Calculated properties

Task: estimate the LDA result for trigonal Pd$_{4}$Ag$_{5}$Sn$_{3}$ (P3m1, No. 156).
Answer: density of states within about 0.4 eV of the Fermi level 0.367 states/eV per atom

Q: What does GGA-PBEsol give for 1T-NiTe$_{2}$(11-20) surface (P-3m1, No. 164) (9.6 Å thick)?
A: The density of states within about 0.2 eV of the Fermi level is 0.572 states/eV per atom.

Q: What does GGA-PBEsol give for a (111) surface slab of AuIn$_{2}$ (roughly 11 angstroms thick)?
A: The calculated band gap is 0.0 eV.

Q: What does GGA-PBEsol give for a sheet of NbWTe4?
A: The work function is 5.0 eV.

Task: estimate the GGA-PBEsol result for the (100) surface of InAl2PAs2 (I-4m2) (8.1 Å film).
Answer: surface energy 0.7 J/m²

Task: estimate the r²SCAN result for monoclinic BaSnS$_{2}$ (P2$_{1}$/c, No. 14).
Answer: volume 30 Å³ per atom
Measurements on it find a volume of 28.57 Å³/atom (diffraction).

Q: What does GGA-PBE give for SrPbZrTiO6 (Pm)?
A: The volume is 14 Å³ per atom.

Q: What does GGA-PBE give for cubic BSb(110) surface (9.3 Å thick)?
A: The ionization energy is 4.7 eV.

Task: estimate the PBE+D3(BJ) result for 1T-NbSe$_{2}$.
Answer: formation energy -0.8 eV per atom

Task: estimate the GGA-PBE result for neutral Vac$_{In}$ in rhombohedral InGa$_{2}$AlO$_{6}$ (R3, No. 146) (simulation box of 40 atoms).
Answer: net spin moment of the cell 2.998 μB and largest spin moment on one atom 0.426 μB

Q: What does GGA-PBEsol give for the (001) surface of B20 MnSi (P213) (9.0 Å film)?
A: The work function is 4.4 eV.

Task: estimate the rVV10 result for trigonal YAlInN$_{3}$(11-20) surface (P3m1, No. 156) (9.7 Å thick).
Answer: ionization energy 4.0 eV

Task: estimate the RPBE result for monoclinic In$_{2}$Sc$_{2}$GaAlN$_{6}$ (Cm, No. 8) (remark: doubtful: it includes the strain energy of another functional's geometry).
Answer: energy of mixing from In2Ga3AlN6 and In2Sc3AlN6 in the Cm structure 4.121 meV/atom

Q: What does WC give for rocksalt SnTe(001) surface (15.7 Å thick)?
A: The ionization energy is 4.2 eV.

Task: estimate the SevenNet-0 (machine-learned potential) result for Sn$_{Nb}$ (site 1 of 5) in monoclinic TaNb$_{5}$N$_{6}$ (Cm, No. 8) (1 out of 15).
Answer: substitution energy 4.3 eV

Q: What does rev-vdW-DF2 give for neutral Vac$_{N}$ in orthorhombic Hf$_{3}$C$_{2}$N (Immm, No. 71) (30-atom cell, chemical potentials of the pure elements) (remark: doubtful: it includes the strain energy of another functional's geometry)?
A: The formation energy is 4.0 eV.